First-principles data

NbWCrMn in F-43m, neutral W vacancy, 32-atom cell / WC / DOS near E_F (about ±0.4 eV) 0.781 states/eV per atom / DOS spin polarization near E_F -8.89 % / net μ_spin per cell 2.584 Bohr magnetons / max. atomic spin moment m_s 0.271 Bohr magnetons
YGeS in P4/nmm, no. 129 / hybrid DFT (HSE06) / calculated band-gap energy 0.00 eV
europium dicarbide (EuC2) in I4/mmm, no. 139, (100) facet, 3.8 Å film / HISS / max. atomic spin moment m_s 6.845 Bohr magnetons
In3Au2SbP4 in Cm, no. 8 / DFT-PBEsol (remark: doubtful: the cell and its end members may not have kept one structure) / In3Au2Sb5–In3Au2P5 mixing energy (C2/m endmembers as reference) 9.529 meV per atom
HfNb2TiO8 in Pm, no. 6 / SOGGA11 / DOS near E_F (about ±0.4 eV) 0.240 states/eV per atom
In3GaAl4As8 in Pm, no. 6 / rSCAN (remark: doubtful: it includes the strain energy of another functional's geometry) / formation energy from the elements -0.50 eV atom⁻¹
BaSbO2Cl in Cmcm, no. 63 / hybrid DFT (HSE06) / atomic volume 21.1 A^3/atom [lab value: volume = 20.63 Å³/atom (diffraction)]
BaMgS2O8 in R-3, no. 148, vanadium on the S site, 16.7% V / r2SCAN+D3(BJ) / net μ_spin per cell 1 Bohr magnetons / max. atomic spin moment m_s 0.676 Bohr magnetons